Computed values

* CsPbBiS3 in P3m1: hybrid DFT (HSE06) calculated direct gap Eg^dir 1.55 eV, calculated Eg (with SOC) 1.03 eV
* As₅Re₃SbSn in Fmm2: r2SCAN+rVV10 total magnetic moment per atom 0.00 μB/atom
* Nb₃P₂Te₂ in R-3m: r2SCAN+rVV10 transport spin polarisation Pt (negative for minority spin) 0.0 %, √⟨v_F²⟩ 4.25 10⁵ m/s, lowest plasma frequency ωp along any direction 1.27 eV, resistivity–MFP product 24.3 10⁻¹⁶ Ω m², ρλ along the best axis 17.6 10⁻¹⁶ Ω m², resistivity scaling figure of merit ρ0 × λ (worst axis) 97.2 10⁻¹⁶ Ω m²
* CuSe in Cmcm: r2SCAN+rVV10 calculated VBM–CBM gap 0.00 eV
* OPYZn in R-3m: DFT (r2SCAN) formation energy from the elements -2.09 eV per atom
* CCl₂NbTi in P3m1: DFT (r2SCAN) density ρ 4.45 g cm⁻³, energy above the convex hull of competing phases 12 meV atom⁻¹, cohesive energy 5.68 eV per atom, DOS(EF) 0.24 per eV per atom
* NbPb₄Se₂ in P3m1: DFT-PBEsol density ρ 9.71 g cm⁻³, DOS(EF) 0.41 per eV per atom
* YRu2Ge2 in I4/mmm: DFT-PBEsol 300 K nanowire resistivity for a square cross section 8 nm on a side 23.5 uOhm cm
* Ba₂O₄Ti in C2/m: DFT-PBEsol formation energy from the elements -3.08 eV per atom; vs experimental value: Ba2O4Ti (P21/c): formation enthalpy = -2243 kJ/mol
* BaBrNSr in R-3m: r2SCAN, of the electrons alone, at long wavelengths birefringence 0.089, RI 2.201
* GaLiN₂Sr in P2/m: r2SCAN+rVV10 maximum eigenvalue of the hole effective-mass tensor 15.09 m₀, splitting between the top two valence bands at the VBM 0.26 eV, smallest splitting between the lowest and next conduction bands near the conduction band minimum 1.30 eV, minimum VB1–VB2 splitting over states near the VBM 0.17 eV, magnitude of the exchange splitting of the conduction band edge 0.00 eV, absolute VBM offset between spin channels 0.00 eV
* Al₂O₅Zn₂ in P2₁: DFT (r2SCAN) calculated VBM–CBM gap 3.36 eV
* LiIO3 in P63: r2SCAN+rVV10 formation energy from the elements -1.05 eV per atom; vs experimental value: formation enthalpy = -120.31 kcal/mol (298 K)
* Al₂ILa₂ in P6₃/mmc: DFT-PBEsol 300 K nanowire resistivity for a square cross section 8 nm on a side 43.0 uOhm cm
* CuSnTh in Imm2: DFT (r2SCAN) total magnetic moment per atom 0.00 μB/atom
* hexagonal LaCl3 in P63/m: r2SCAN+rVV10 frequency of the softest optical mode at the Brillouin-zone center 84 cm⁻¹, highest Γ-point phonon frequency including LO–TO splitting 258 cm⁻¹
* Ba₂HO₃Sc in I4mm: r2SCAN+rVV10 formation energy from the elements -2.86 eV per atom
* ZnIn2Te4 in I-4: r2SCAN+rVV10 static relative permittivity 11.7
* NaPo6Te2 in P-3m1: DFT (r2SCAN) density ρ 7.92 g cm⁻³, cohesive energy 2.19 eV per atom, DOS(EF) 0.719 per eV per atom
* monoclinic As₂Zn: r2SCAN+rVV10 mean atomic volume 22.9 Å³/atom; vs experimental value: volume = 23.29 Å³/atom (diffraction)
* CInMgN₃ in R3m: DFT (r2SCAN) formation energy from the elements -0.40 eV per atom
* B2 CoZr in Pm-3m: DFT (r2SCAN) largest atom-resolved magnetic moment 1.50 Bohr magnetons, Fermi-level spin polarization magnitude 56 %
* AgGeSbTe₃ in P3m1: r2SCAN+rVV10 total magnetic moment per atom 0.00 μB/atom
* N₂SbYb in R-3m: DFT-PBE density ρ 9.13 g cm⁻³, energy above the convex hull of competing phases 445 meV atom⁻¹, cohesive energy 3.88 eV per atom, DOS(EF) 1.16 per eV per atom
* NaO₆ReSi in I-4: DFT (r2SCAN) formation energy from the elements -2.08 eV per atom
* L12 Al₃Y in Pm-3m: DFT (r2SCAN) ρph(300 K) along the best-conducting direction (r2SCAN) 8.19 uOhm cm
* Br₃CaIn in Cmcm: r2SCAN, of the electrons alone, at long wavelengths RI 1.979, birefringence 0.013
* AlSiP in Imm2: hybrid DFT (HSE06) static relative permittivity 10.4
* BiLiSSe in Cmc2₁: r2SCAN+D4 mean atomic volume 24.6 Å³/atom
* BiKO₂ in C2/c: DFT (r2SCAN) calculated direct gap Eg^dir 2.15 eV
* GeI₆K₂O₁₈ in P3: DFT (r2SCAN) total magnetic moment per atom 0.00 μB/atom
* LaRu₂Si₂ in I4/mmm: DFT (r2SCAN) density ρ 7.39 g cm⁻³, energy above the convex hull of competing phases -106 meV atom⁻¹, DOS(EF) 0.37 per eV per atom